Computed values

Compound & Space group & Case & Method & Calculated energy gap [eV] & expt. \\
\hline
wurtzite MgSe & P63mc & -0.75% uniaxial strain along [11-20] & HSE06 hybrid DFT & 3.7 & unstrained MgSe (zinc blende, F-43m): band gap = 4.05 eV (300 K) \\
InNbO4 & P2/c & +4.5% shear strain between [100] and [010] & CAM-B3LYP & 8.1 & - \\
ScPt$_2$Al & P6$_3$/mmc, no. 194 & - & DFT-LDA & 0.0 & - \\
Cs4TlBr5 & I4 & +1% biaxial strain in the (001) plane, other dimensions held & DD-r2SCANH+SOC & 6.1 & - \\
MnSb$_2$O$_6$ & P$\bar{3}$1m, no. 162 & - & r2SCAN+SOC & 0.9 & MnSb2O6 (P321): band gap = 1.78 eV (nanostructure, photoacoustic spectroscopy) \\
SrCaPdGa & Amm2 & - & HSE06 hybrid DFT & 0.0 & - \\
PdAl$_2$ & Fm$\bar{3}$m, no. 225 & +2.25% [110]/[001] shear strain & TM & 0.0 & - \\
β-Sn & I4$_1$/amd, no. 141 & +0.5% [100] uniaxial strain & r2SCAN meta-GGA & 0.0 & unstrained Sn (I41/amd): band gap = 0 eV (a metal, no gap) \\